First-principles data

crystal  space group  case  experiment  theory  remark  ω_max(Γ) [cm⁻¹]
IrCu2Al  P4/mmm, no. 123  -  -  MACE-MPA-0 (machine-learned potential)  without LO-TO splitting  255
PbTiO2S  P4/mmm, no. 123  at 7.5 GPa  -  PBEsol  without LO-TO splitting  427
Ba2SrPbO  P4/mmm, no. 123  +3.6% biaxial strain in the (001) plane, other dimensions held  -  PET-MAD-S 1.6 (machine-learned potential)  without LO-TO splitting  185
rock salt lithium bromide  Fm-3m, no. 225  -  LiBr (Fm-3m): highest zone-centre phonon 170 cm⁻¹ (film, far-infrared transmission)  PBE  without LO-TO splitting  142
nickeline (nickel arsenide)  P6_3/mmc, no. 194  -3% biaxial strain in the (0001) plane  -  PBE  without LO-TO splitting  253
Al4SeS3  Pm  -  -  r2SCAN  without LO-TO splitting  492
FePt2Co  P4/mmm, no. 123  -  -  PBEsol  without LO-TO splitting  227
CoFeTiO5  Cm, no. 8  -  -  PET-OMat-S (machine-learned potential)  without LO-TO splitting  766
W2PtNi  Pmmm, no. 47  +1.5% biaxial strain in the (001) plane  -  EAM (force field)  without LO-TO splitting  199
GeSiO4  Cmmm, no. 65  +0.5% biaxial strain in the (100) plane  -  PBE  without LO-TO splitting  836
BaPd2PSb  P4mm, no. 99  -  -  MACE-MPA-0 (machine-learned potential)  without LO-TO splitting  230
AlNbO4 (aluminium niobate)  I-4m2, no. 119  -  -  PBEsol  without LO-TO splitting  699
InCu3O2  R-3m  at 7.5 GPa  -  PET-OMat-S (machine-learned potential)  without LO-TO splitting  596
Ag2ClF  P4/mmm, no. 123  -  -  PBEsol  without LO-TO splitting  260
TiAlO3  R32  -  -  SevenNet-0 (machine-learned potential)  without LO-TO splitting  615
ScAlN2  R-3m, no. 166  -  -  PBE  without LO-TO splitting  724